[vdW-DF3-opt1] WGaCl6 (space group F-43m): density of electronic states g(E) within roughly 0.2 eV on either side of the Fermi level = 0.859 states/eV per atom
[WC] Fe₃Te₄ (space group C2/m) (remark: not the ground state): density of electronic states g(E) within roughly 0.2 eV on either side of the Fermi level = 0.795 states/eV per atom, spin polarization ratio near the Fermi energy = -7.87 %, max. atomic spin moment ms = 2.004 μ_B
[hybrid DFT (HSE06)] Pb₃SnCd₂Se₆ (space group P3̄m1): calculated smallest valence-to-conduction band gap at the same k-point = 0.739 eV
[LAK] In₂AlP₂As (space group P3m1), +1.6% biaxial strain in the (0001) plane: calculated band gap Eg = 1.47 eV
[hybrid DFT (HSE06)] Pb₂CdSn₂S₅ (space group R3̄m), -0.5% biaxial strain in the (0001) plane: strain perpendicular to the (0001) plane = 0.508 %
[MS-PBEl] Zr2VMnGe2 (space group P-4m2) (remark: doubtful): magnetic moment per atom = 0.19 μ_B/atom
[r2SCAN+rVV10] Ni2SiO4 (space group Fd-3m), +3% biaxial strain in the (001) plane: max. atomic spin moment ms = 1.670 μ_B; vs lab value: unstrained Ni2SiO4 (Pnma): ordered moment = 2.08 μB (for Ni, 2 K, neutron powder diffraction)
[DFT (r2SCAN)] Pb₄Cd₂Se₅Te (space group P3̄m1): calculated smallest valence-to-conduction band gap at the same k-point = 0.782 eV
[SCAN] PbSrPBr (space group R3m), on the lattice of BaSrPBr: calculated smallest valence-to-conduction band gap at the same k-point = 1.483 eV
[DFT (PBEsol)] La₂ZrO₂ (space group I4/mmm): cell parameter a = 3.919 Å, unit-cell parameter c = 15.71 Å, density ρ = 5.522 g cm⁻³, mean nearest-neighbour (NN) spacing = 2.634 Å
[DFT (r2SCAN)] Sc2Cu2Ga (space group P4/mbm), +2.4% uniaxial strain along [110], other dimensions held: mean nearest-neighbour (NN) spacing = 2.603 Å, minimum distance from Ga to its nearest neighbors = 2.741 Å, longest Ga bond length in the first coordination shell = 2.780 Å
[DFT (r2SCAN)] Cd₃Zn₅Se₄Te₄ (space group R3m), -2.25% uniaxial strain along [0001]: strain energy per atom = 3.645 meV/atom, applied uniaxial stress (σ > 0 for tension) = -1.760 GPa
[DFT (r2SCAN)] sulvanite-type Cu₃VSe₄, started as P-43m: ΔEf = -0.58 eV per atom
[BLYP] MgSc₂CSn (space group P4/mmm): mean atomic volume = 18.9 Å³ per atom
[BEEF-vdW] KHCl₂ (space group R3̄m) (remark: without LO-TO splitting): top zone-centre optical mode = 768 cm⁻¹
[PBEsol+D3(BJ)] Ba₂Si₃O₈ (space group P2₁), +0.75% biaxial strain in the (001) plane: strain energy per atom = 0.577 meV/atom, average of the two in-plane principal stresses (tension taken as positive) = 0.816 GPa